Simulation summary

PBE+rVV10L predicts that CoCu (space group R3̄m) has a D(E) averaged from about 0.2 eV below to about 0.2 eV above EF of 0.935 states/eV per atom, an average band velocity magnitude at EF of 3.530 10⁵ m/s, a spin polarisation in the vicinity of the Fermi level of -63.94 % and a largest atomic spin magnetic moment of 1.611 μ_B.
GGA-PBEsol gives YScNb2O8 (space group P2) a ΔHf of -3.20 eV/atom.
GGA-PBE predicts that Mg substituting for In in a sheet of InGaSSe (1 in 9) has an a-axis length of 3.880 Å, a thickness between the outermost atoms of 5.028 Å, an average bond length at the dopant site (4 nearest neighbors) of 2.571 Å and a relative change in area per atom of 0.750 %.
GGA-PBE predicts that the (010) surface of NbWMo (space group Fmm2) (4.5 Å film) has a workfunction of 4.65 eV.
GGA-PBE predicts that Zn3SSeTe (space group P3m1) has a volume of 24.2 Å³ per atom.
GGA-PBEsol predicts that the Ga_Si defect in B20 cobalt monosilicide (1 in 16) has a calculated gap between the highest occupied and lowest unoccupied levels of 0.000 eV.
PBE+D3(BJ) gives a two-dimensional structure of vanadium diselenide (space group P3̄m1) (1 layer) a D(E) averaged from about 0.2 eV below to about 0.2 eV above EF of 0.539 states/eV per atom, a spin polarisation in the vicinity of the Fermi level of -16.19 % and a largest atomic spin magnetic moment of 0.554 μ_B.
DFT-LDA predicts that the (010) surface of MnCoP (space group Pnma) (6.8 Å film) has a net magnetization of 0.94 μB per atom.
GGA-PBEsol predicts that the V_F⁰ defect in cubic aluminum fluoride (32-atom cell) (remark: doubtful) has a net spin magnetization integrated over the cell of 1 μ_B.
PET-OMAD-S (machine-learned potential) gives the (111) facet of vacancy-ordered double perovskite cesium hexachlorostannate (11.9 Å film) a surface formation energy of 0.05 J m-2.
GGA-PBEsol predicts that the (100) facet of FeSbAs (space group Pmn2₁) (7.6 Å film) (remark: doubtful: it includes the strain energy of another functional's geometry) has a surface formation energy of 1.41 J m-2.
DFT-LDA gives the (110) surface of rock-salt SrO (space group Fm-3m) (3.6 Å film) an electron affinity of 1.58 eV. Experiment gives SrO (Fm-3m) an electron affinity of 1 eV.
GGA-PBEsol gives Cd substituting for In (next to 1 P and 3 Sb) in In2PSb (space group R3m) (1 in 14) a substitution energy of 0.41 eV.
r²SCAN gives strontiofluorite (strontium fluoride) a ΔHf of -4.24 eV/atom. As measured, it has a formation enthalpy of -1216.3 kJ/mol (298 K).
DFT-LDA predicts that the (001) facet of lautite (CuAsS) (5.4 Å film) has a calculated band gap of 0.00 eV.
PET-OMat-S (machine-learned potential) gives a neutral S vacancy (site 4 of 4) in SiGe3S4Se4 (space group P1) (36-atom cell, from the pure elements) a formation enthalpy of 1.25 eV.
r²SCAN gives the Pb_Ga defect in Ga₂S₂Te (space group I4₁md) (1 in 12) a net spin magnetization integrated over the cell of 1 μ_B and a largest atomic spin magnetic moment of 0.205 μ_B.
GGA-PBEsol gives the (110) facet of LiMg₂Ag (space group Fm3̄m) (4.7 Å film) a workfunction of 3.62 eV.
GGA-PBE gives ordered Nb₀.₅Ta₀.₅VO₄ (space group Pm) a D(E) averaged from about 0.4 eV below to about 0.4 eV above EF of 0.397 states/eV per atom, a spin polarisation in the vicinity of the Fermi level of 75.13 % and a largest atomic spin magnetic moment of 1.766 μ_B.
HSE06@PBE predicts that a two-dimensional structure of indium monoselenide (space group R3m) (3 layers) has a calculated band gap of 1.37 eV. Measurements on InSe (rhombohedral gamma, R3m) find a band gap of 1.34 eV (few layers, 12 nm, photoluminescence).
rSCAN predicts that MgScAlO₄ (space group R3m) has a calculated band gap of 5.05 eV.
GGA-PBE gives the S_Cl defect in magnesium chloride (space group P4₂/mnm) (under -1% of biaxial strain in the (001) plane, 1 in 16) an a-axis length of 5.954 Å, a cell length c of 3.774 Å, an average bond length at the dopant site (3 nearest neighbors) of 2.539 Å and a ΔV_atom/V_atom of 0.361 %.
rev-vdW-DF2 predicts that a two-dimensional structure of MnP₂GeSe₆ (space group C2) (2 layers) has a mean nearest-neighbour distance of 2.335 Å, a thickness between the outermost atoms of 10.17 Å and a mean interlayer d-spacing of 6.718 Å.
GGA-PBE gives the Nb_Zr defect in ordered Zr₀.₅Ti₀.₅N (space group P3m1) (1 in 9) a D(E) averaged from about 0.4 eV below to about 0.4 eV above EF of 0.317 states/eV per atom.
DFT-LDA gives the (110) surface of TiNbSi4 (space group F222) (4.1 Å film) a D(E) averaged from about 0.2 eV below to about 0.2 eV above EF of 0.769 states/eV per atom.
r²SCAN gives the (110) facet of V₂CN (space group P4/mmm) (6.2 Å film) a workfunction of 3.96 eV.
r²SCAN predicts that the Cl_Te defect (site 3 of 5) in Sn₂Sb₂Te₅ (space group Cm) (1 in 20) has an a-axis length of 13.95 Å, a lattice parameter b of 6.273 Å, a cell length c of 9.875 Å, an average bond length at the dopant site (5 nearest neighbors) of 3.186 Å and a ΔV_atom/V_atom of 0.122 %.
r²SCAN gives S substituting for P in Al2NP (space group R3m) (1 in 7) a calculated gap between the highest occupied and lowest unoccupied levels of 0.000 eV.
r²SCAN+SOC predicts that the Sn_Nb defect (14-fold site) in TiNb₂Mo₄ (space group Cm) (1 in 8) has a D(E) averaged from about 0.4 eV below to about 0.4 eV above EF of 0.725 states/eV per atom.
PET-OMat-S (machine-learned potential) gives the (101̄0) facet of wurtzite boron phosphide (11.0 Å film) a surface formation energy of 1.57 J m-2.
r²SCAN predicts that the V_C⁰ defect (next to 1 Ge and 3 Si) in ordered Ge₁.₅Si₁.₅C (space group P3m1) (32-atom cell) has a D(E) averaged from about 0.4 eV below to about 0.4 eV above EF of 0.170 states/eV per atom.
SCAN gives Bi substituting for Sb in AuSb2 (space group Pa-3) (12.5% Bi) a D(E) averaged from about 0.4 eV below to about 0.4 eV above EF of 0.409 states/eV per atom.